Computed values

Compound; Symmetry; System; experimental value; Functional; Remark; Result
Mg1 Pb1 Se3 Sn1; Imm2; -; -; mBEEF; -; computed minimum direct band gap 1.159 eV
NiCu3Ag2; P-3m1; -1% uniaxial strain along [0001]; -; EAM (force field); without LO-TO splitting; highest Γ-point phonon frequency 265 cm-1
wurtzite GaP; P63mc; -1.5% biaxial strain in the (10-10) plane; unstrained GaP (F-43m): volume 20.24 Å³/atom (diffraction); GFN1-xTB (tight binding); -; V/N 22 A^3/atom
Co1 Nb1 Pb1; F4̄3m; using the NbIrPb cell parameters; -; WC; -; net magnetic moment μ 0.0 Bohr magnetons per atom
scheelite-type BaWO4; I41/a; -1% biaxial strain in the (001) plane; unstrained BaWO4 (scheelite, tetragonal, I41/a): highest zone-centre phonon 924 cm⁻¹ (powder, Raman); PBEsol; without LO-TO splitting; highest Γ-point phonon frequency 923 cm-1
O; Cmcm; -; -; r2SCAN+D3(BJ); without LO-TO splitting; highest Γ-point phonon frequency 1606 cm-1
As2 Ge1 Sn1; I4̄2d; using the ZnGeAs₂ cell parameters; -; HISS; -; computed band-gap energy 0.0 eV
Al2 Cu1 Ni2; P3m1; -; -; EAM (force field); without LO-TO splitting; highest Γ-point phonon frequency 320 cm-1
Al1 In1 Pd2; P4/mmm; -; -; PBEsol; doubtful; average Fermi velocity 8.044 10⁵ m/s
Al1 As2 B4 P3; R3m; P = 1.5 GPa; -; GFN1-xTB (tight binding); -; V/N 14 A^3/atom
In2 Nd1 Rh1; Cmcm; -; -; r2SCAN+SOC; -; net magnetic moment μ 0.8 Bohr magnetons per atom
LuRhPt; Imma; -; -; HSE06; doubtful: it includes the strain energy of another functional's geometry; E_form -1.0 eV per atom